When SnZrSe₂Te₂ (Pm, No. 6) is calculated with DFT-PBE, the calculated Eg is 0.0 eV.

When a (010)-oriented surface of NbTa₂CN₂ (Amm2, No. 38) (13.8 Å film) is calculated with DFT-PBE, the calculated Eg is 0.0 eV.

We ran hybrid DFT (HSE06) on a (110) film of HgSe (about 9 Å thick, with S for the outermost Se) and found that its calculated Eg is 1.3 eV.

When In0.5Ga0.5N (alloy, wurtzite, P63mc) is measured, the band gap is 1.75 eV (film, 295 K, optical absorption). We ran DFT-PBEsol on a (112̄0)-oriented surface of GaInN₂ (P3m1, No. 156) (6.7 Å film) and found that its calculated Eg is 0.9 eV.